Formula; Space group; experiment; Method; Result
fluorite-type niobium dihydride; -; -; r2SCAN meta-GGA; "maximum zone-center phonon frequency without the nonanalytic correction 1294 cm^-1; lowest optical phonon frequency 1059 cm^-1; vibrational frequency of H with all other atoms fixed 1177 cm^-1"
orthorhombic SiSe2; Ibam; highest zone-centre phonon = 515 cm⁻¹ (bulk chain structure of edge-sharing tetrahedra, Raman); r²SCAN+rVV10; "maximum zone-center phonon frequency without the nonanalytic correction 505 cm^-1; Raman shift of the most intense peak 244 cm^-1; Raman scattering efficiency of the strongest peak above 50 cm⁻¹ 1784.7 10⁻⁹ per cm and steradian; total Raman dS/dΩ (non-LO modes with ω > 50 cm⁻¹) 3441.1 10⁻⁹ per cm and steradian; integrated intensity of the strongest Raman peak relative to the total above 50 cm⁻¹ (LO modes excluded) 52 %"
L21 Pd2SnY; -; -; r2SCAN meta-GGA; "maximum zone-center phonon frequency without the nonanalytic correction 171 cm^-1; lowest optical phonon frequency 53 cm^-1; Y vibrational wavenumber (in phase with its own images) 151 cm^-1"
LiSr2CuH6; P4/mmm; -; r2SCAN meta-GGA; maximum zone-center phonon frequency without the nonanalytic correction 1167 cm^-1
rubidium germanium chloride; P21/m, no. 11; -; r²SCAN+rVV10; "maximum zone-center phonon frequency without the nonanalytic correction 327 cm^-1; dominant Raman peak position (120–400 cm⁻¹ window) 251 cm^-1; differential Raman cross-section per unit volume of the most intense peak between 120 and 400 cm⁻¹ 399.8 10⁻⁹ per cm and steradian; total Raman scattering efficiency in the 120–400 cm⁻¹ range (excluding LO modes) 814.0 10⁻⁹ per cm and steradian; area of the most intense Raman band in the 120–400 cm⁻¹ range as a percentage of the full-spectrum area 45 %"
lithium aluminum hydride; I-4, no. 82; LiAlH4 (alpha, monoclinic, P21/c): highest zone-centre phonon = 1829 cm⁻¹ (powder, 300 K, Raman spectroscopy); r2SCAN meta-GGA; "maximum zone-center phonon frequency without the nonanalytic correction 1898 cm^-1; dominant Raman peak position (120–400 cm⁻¹ window) 381 cm^-1; differential Raman cross-section per unit volume of the most intense peak between 120 and 400 cm⁻¹ 22.3 10⁻⁹ per cm and steradian; total Raman scattering efficiency in the 120–400 cm⁻¹ range (excluding LO modes) 36.6 10⁻⁹ per cm and steradian; area of the most intense Raman band in the 120–400 cm⁻¹ range as a percentage of the full-spectrum area 4 %"
dysprosium dihydride; Fm-3m, no. 225; -; r2SCAN meta-GGA; "maximum zone-center phonon frequency without the nonanalytic correction 1150 cm^-1; lowest optical phonon frequency 923 cm^-1; H vibrational wavenumber (in phase with its own images) 1040 cm^-1"
CuLu2NaO4; P-3m1, no. 164; -; r2SCAN meta-GGA; "maximum zone-center phonon frequency without the nonanalytic correction 706 cm^-1; Raman shift of the most intense peak 396 cm^-1; Raman scattering efficiency of the strongest peak above 50 cm⁻¹ 54.1 10⁻⁹ per cm and steradian; total Raman dS/dΩ (non-LO modes with ω > 50 cm⁻¹) 103.2 10⁻⁹ per cm and steradian; integrated intensity of the strongest Raman peak relative to the total above 50 cm⁻¹ (LO modes excluded) 52 %"
PbCl2-type stannous chloride; -; -; r²SCAN+rVV10; "maximum zone-center phonon frequency without the nonanalytic correction 254 cm^-1; dominant Raman peak position (120–400 cm⁻¹ window) 202 cm^-1; differential Raman cross-section per unit volume of the most intense peak between 120 and 400 cm⁻¹ 634.5 10⁻⁹ per cm and steradian; total Raman scattering efficiency in the 120–400 cm⁻¹ range (excluding LO modes) 1590.2 10⁻⁹ per cm and steradian; area of the most intense Raman band in the 120–400 cm⁻¹ range as a percentage of the full-spectrum area 27 %"
F6Pb2Sr; P-3m1, no. 164; -; r2SCAN meta-GGA; "maximum zone-center phonon frequency without the nonanalytic correction 323 cm^-1; dominant Raman peak position (120–400 cm⁻¹ window) 267 cm^-1; differential Raman cross-section per unit volume of the most intense peak between 120 and 400 cm⁻¹ 19.8 10⁻⁹ per cm and steradian; total Raman scattering efficiency in the 120–400 cm⁻¹ range (excluding LO modes) 52.4 10⁻⁹ per cm and steradian; area of the most intense Raman band in the 120–400 cm⁻¹ range as a percentage of the full-spectrum area 36 %"
La2Lu3Pd2Ag2; I4/mmm; -; r2SCAN meta-GGA; "maximum zone-center phonon frequency without the nonanalytic correction 134 cm^-1; lowest optical phonon frequency 29 cm^-1; La vibrational wavenumber (in phase with its own images) 64 cm^-1"
ScRh4Ge2; P42/mnm; -; r2SCAN meta-GGA; "maximum zone-center phonon frequency without the nonanalytic correction 298 cm^-1; lowest optical phonon frequency 62 cm^-1; Sc vibrational wavenumber (in phase with its own images) 124 cm^-1"
RbHgCl2; Cmmm; -; r²SCAN+rVV10; "maximum zone-center phonon frequency without the nonanalytic correction 303 cm^-1; dominant Raman peak position (120–400 cm⁻¹ window) 174 cm^-1; differential Raman cross-section per unit volume of the most intense peak between 120 and 400 cm⁻¹ 281.6 10⁻⁹ per cm and steradian; total Raman scattering efficiency in the 120–400 cm⁻¹ range (excluding LO modes) 428.6 10⁻⁹ per cm and steradian; area of the most intense Raman band in the 120–400 cm⁻¹ range as a percentage of the full-spectrum area 43 %"
Li2Ge2Br3Cl3; R3; -; r2SCAN meta-GGA; "maximum zone-center phonon frequency without the nonanalytic correction 308 cm^-1; dominant Raman peak position (120–400 cm⁻¹ window) 139 cm^-1; differential Raman cross-section per unit volume of the most intense peak between 120 and 400 cm⁻¹ 316.6 10⁻⁹ per cm and steradian; total Raman scattering efficiency in the 120–400 cm⁻¹ range (excluding LO modes) 1521.8 10⁻⁹ per cm and steradian; area of the most intense Raman band in the 120–400 cm⁻¹ range as a percentage of the full-spectrum area 13 %"
CaFe2P2; I4/mmm; -; r2SCAN meta-GGA; "maximum zone-center phonon frequency without the nonanalytic correction 367 cm^-1; lowest optical phonon frequency 144 cm^-1; RMS phonon frequency 245 cm^-1"
zinc perrhenate; P-3m1, no. 164; -; r2SCAN meta-GGA; "maximum zone-center phonon frequency without the nonanalytic correction 1047 cm^-1; dominant Raman peak position (700–1400 cm⁻¹ window) 1047 cm^-1; differential Raman cross-section per unit volume of the most intense peak between 700 and 1400 cm⁻¹ 304.9 10⁻⁹ per cm and steradian; total Raman scattering efficiency in the 700–1400 cm⁻¹ range (excluding LO modes) 440.9 10⁻⁹ per cm and steradian; area of the most intense Raman band in the 700–1400 cm⁻¹ range as a percentage of the full-spectrum area 46 %"
Al2K2O7Sb2; R-3m, no. 166; -; DFT (PBEsol); maximum zone-center phonon frequency without the nonanalytic correction 1009 cm^-1
H2Li2Pt; I4/mmm, no. 139; -; r2SCAN meta-GGA; "maximum zone-center phonon frequency without the nonanalytic correction 2070 cm^-1; lowest optical phonon frequency 297 cm^-1; H vibrational wavenumber (in phase with its own images) 1188 cm^-1"
sodium hexachlorohafnate; P-31m, no. 162; -; r²SCAN+rVV10; "maximum zone-center phonon frequency without the nonanalytic correction 335 cm^-1; dominant Raman peak position (120–400 cm⁻¹ window) 157 cm^-1; differential Raman cross-section per unit volume of the most intense peak between 120 and 400 cm⁻¹ 103.5 10⁻⁹ per cm and steradian; total Raman scattering efficiency in the 120–400 cm⁻¹ range (excluding LO modes) 253.8 10⁻⁹ per cm and steradian; integrated intensity of the strongest Raman peak between 120 and 400 cm⁻¹ relative to the total above 50 cm⁻¹ (LO modes excluded) 36 %"
CsO2PSe; P-1, no. 2; -; r²SCAN+rVV10; "maximum zone-center phonon frequency without the nonanalytic correction 1217 cm^-1; differential Raman cross-section per unit volume of the most intense peak between 120 and 400 cm⁻¹ 60.8 10⁻⁹ per cm and steradian; total Raman scattering efficiency in the 120–400 cm⁻¹ range (excluding LO modes) 314.8 10⁻⁹ per cm and steradian; area of the most intense Raman band in the 120–400 cm⁻¹ range as a percentage of the full-spectrum area 10 %"
RbSbClF5; Cmcm; -; r2SCAN meta-GGA; "maximum zone-center phonon frequency without the nonanalytic correction 654 cm^-1; dominant Raman peak position (120–400 cm⁻¹ window) 366 cm^-1; differential Raman cross-section per unit volume of the most intense peak between 120 and 400 cm⁻¹ 39.8 10⁻⁹ per cm and steradian; total Raman scattering efficiency in the 120–400 cm⁻¹ range (excluding LO modes) 81.8 10⁻⁹ per cm and steradian; area of the most intense Raman band in the 120–400 cm⁻¹ range as a percentage of the full-spectrum area 26 %"
AlCa2NbO6; R-3, no. 148; -; r2SCAN meta-GGA; "maximum zone-center phonon frequency without the nonanalytic correction 850 cm^-1; dominant Raman peak position (700–1400 cm⁻¹ window) 850 cm^-1; differential Raman cross-section per unit volume of the most intense peak between 700 and 1400 cm⁻¹ 263.6 10⁻⁹ per cm and steradian; total Raman scattering efficiency in the 700–1400 cm⁻¹ range (excluding LO modes) 263.6 10⁻⁹ per cm and steradian; area of the most intense Raman band in the 700–1400 cm⁻¹ range as a percentage of the full-spectrum area 42 %"
ZnAl2S4; I-4; -; r2SCAN meta-GGA; "maximum zone-center phonon frequency without the nonanalytic correction 449 cm^-1; dominant Raman peak position (120–400 cm⁻¹ window) 229 cm^-1; differential Raman cross-section per unit volume of the most intense peak between 120 and 400 cm⁻¹ 550.2 10⁻⁹ per cm and steradian; total Raman scattering efficiency in the 120–400 cm⁻¹ range (excluding LO modes) 733.6 10⁻⁹ per cm and steradian; area of the most intense Raman band in the 120–400 cm⁻¹ range as a percentage of the full-spectrum area 74 %"
Cr2O8Rb2Sr; R-3m, no. 166; -; r2SCAN meta-GGA; "maximum zone-center phonon frequency without the nonanalytic correction 976 cm^-1; frequency ω of the phonon with the highest infrared intensity 902 cm^-1; strength of the most intense infrared absorption line normalised to the summed strength of all lines 62 %; integrated molar absorption coefficient of the strongest IR line 3332 km/mol per formula unit; summed intensity of all IR-active modes per unit volume 25.84 km/mol per Å³"
Li9Y; P4/mmm; -; r2SCAN meta-GGA; "maximum zone-center phonon frequency without the nonanalytic correction 346 cm^-1; lowest optical phonon frequency 60 cm^-1; Y vibrational wavenumber (in phase with its own images) 80 cm^-1"
mercuric iodate; P-3, no. 147; -; r²SCAN+rVV10; "maximum zone-center phonon frequency without the nonanalytic correction 739 cm^-1; dominant Raman peak position (700–1400 cm⁻¹ window) 718 cm^-1; differential Raman cross-section per unit volume of the most intense peak between 700 and 1400 cm⁻¹ 2607.8 10⁻⁹ per cm and steradian; total Raman scattering efficiency in the 700–1400 cm⁻¹ range (excluding LO modes) 2607.8 10⁻⁹ per cm and steradian; area of the most intense Raman band in the 700–1400 cm⁻¹ range as a percentage of the full-spectrum area 36 %"
CsHO4W; P21, no. 4; -; r2SCAN meta-GGA; "maximum zone-center phonon frequency without the nonanalytic correction 3125 cm^-1; differential Raman cross-section per unit volume of the most intense peak between 700 and 1400 cm⁻¹ 297.7 10⁻⁹ per cm and steradian; total Raman scattering efficiency in the 700–1400 cm⁻¹ range (excluding LO modes) 856.4 10⁻⁹ per cm and steradian; area of the most intense Raman band in the 700–1400 cm⁻¹ range as a percentage of the full-spectrum area 20 %"
CuTi2N3; R-3m; -; r2SCAN meta-GGA; "maximum zone-center phonon frequency without the nonanalytic correction 754 cm^-1; lowest optical phonon frequency 96 cm^-1; RMS phonon frequency 393 cm^-1"
Ru2ScSi2; P4/nmm, no. 129; -; r2SCAN meta-GGA; "maximum zone-center phonon frequency without the nonanalytic correction 457 cm^-1; lowest optical phonon frequency -133 cm^-1"
alpha-lead fluoride; -; PbF2 (Fm-3m): highest zone-centre phonon = 257 cm⁻¹ (300 K, Raman scattering); r2SCAN meta-GGA; "maximum zone-center phonon frequency without the nonanalytic correction 357 cm^-1; dominant Raman peak position (120–400 cm⁻¹ window) 177 cm^-1; differential Raman cross-section per unit volume of the most intense peak between 120 and 400 cm⁻¹ 92.6 10⁻⁹ per cm and steradian; total Raman scattering efficiency in the 120–400 cm⁻¹ range (excluding LO modes) 226.5 10⁻⁹ per cm and steradian; area of the most intense Raman band in the 120–400 cm⁻¹ range as a percentage of the full-spectrum area 31 %"
sodium orthoniobate; C2, no. 5; -; r²SCAN+rVV10; "maximum zone-center phonon frequency without the nonanalytic correction 764 cm^-1; dominant Raman peak position (120–400 cm⁻¹ window) 369 cm^-1; differential Raman cross-section per unit volume of the most intense peak between 120 and 400 cm⁻¹ 15.9 10⁻⁹ per cm and steradian; total Raman scattering efficiency in the 120–400 cm⁻¹ range (excluding LO modes) 156.0 10⁻⁹ per cm and steradian; area of the most intense Raman band in the 120–400 cm⁻¹ range as a percentage of the full-spectrum area 4 %"
H6IrLiMg; F-43m, no. 216; -; r2SCAN meta-GGA; "maximum zone-center phonon frequency without the nonanalytic correction 2206 cm^-1; lowest optical phonon frequency -82 cm^-1"